| formula | symmetry | system | lab value | theory | remark | result |
|---|---|---|---|---|---|---|
| Cu₂GaO₄Sc | #164 | ε = +1.6% along [0001], all other strain components zero | - | DFT (PBEsol) | - | lowest optical phonon at the zone centre (negative if imaginary) 52.03 cm⁻¹; mean electronic relative permittivity 6.086; long-wavelength refractive index (mean over directions) 2.467 |
| SiS2-type BeCl₂ | - | under biaxial strain of +1% in the (100) plane | - | DFT-LDA | - | mean electron mass 0.36 electron masses |
| Al₂GaIn₂P₅ | #5 | constrained to the In₂Al₂GaAs₅ lattice | - | HSE06@PBE | - | theoretical band gap 1.79 eV |
| MnFePt3Ni3 | P4mm | - | - | SevenNet-l3i5 (machine-learned potential) | - | volume 13.2 Å³ per atom |
| InGa3O6 | R3 | - | - | DFT (PBE) | - | lattice constant a 5.189 Å; lattice constant c 13.88 Å; density 6.462 g/cm³; mean distance to the nearest neighbour 1.975 Å |
| InN₃Y₂ | #164 | -1% strain applied along the [0001] axis | - | HSE06@PBE | - | theoretical band gap 1.76 eV |
| Ba₂LaO₆Sb | #148 | +2% biaxial (0001) strain at constant perpendicular cell length | - | PBE0@PBE | - | theoretical smallest direct gap 6.016 eV |
| Co | Fm-3m | -0.5% uniaxial strain along [110] | Co (cubic close-packed (fcc), nanocrystalline, Fm-3m): ordered moment 1.8 μB (film, 21.6 nm, for Co, 300 K, SQUID magnetometry) | DFT (PBEsol) | - | density of states within about 0.2 eV of the Fermi level 1.139 states/eV per atom; mean Fermi velocity 3.740 10⁵ m/s; spin polarisation near the Fermi level -73.75 %; largest spin moment on one atom 1.610 μB; energy relative to the unstrained cell 0.306 meV/atom; uniaxial stress, positive in tension -1.731 GPa |
| SiTi | #65 | - | - | DFT (PBE) | without LO-TO splitting | top optical phonon 351 cm⁻¹ |
| Hf₂MoSi₄Ta | #25 | - | - | DFT (PBEsol) | - | volume 16.1 Å³ per atom |
| MgO₄Sn₃ | #8 | - | - | SevenNet-l3i5 (machine-learned potential) | - | volume 18.2 Å³ per atom |
| Au₂CdLiNi₄ | #47 | - | - | PET-OMat-S (machine-learned potential) | - | shear modulus (Hill average) 32.08 GPa; Young's modulus (Hill average) 87.96 GPa |
| HfPtSe₄ | #10 | - | - | PBE+D3(BJ) | - | lowest optical phonon at the zone centre (negative if imaginary) -84.09 cm⁻¹ |
| Bi₂S₃ | - | 2D sheet | - | PBE+D3(BJ) | - | theoretical band gap 1.14 eV |
| Ge₄N₈SiSn | #160 | under biaxial strain of -1% in the (0001) plane | - | DFT (PBEsol) | - | volume 10.0 Å³ per atom |
| Ti2VSe3Te3 | P3m1 | - | - | PBE+D3(BJ) | - | density 6.285 g/cm³; mean distance to the nearest neighbour 2.587 Å; lattice constant a 3.534 Å; mean distance from the Ti site to its 6 nearest neighbours 2.641 Å |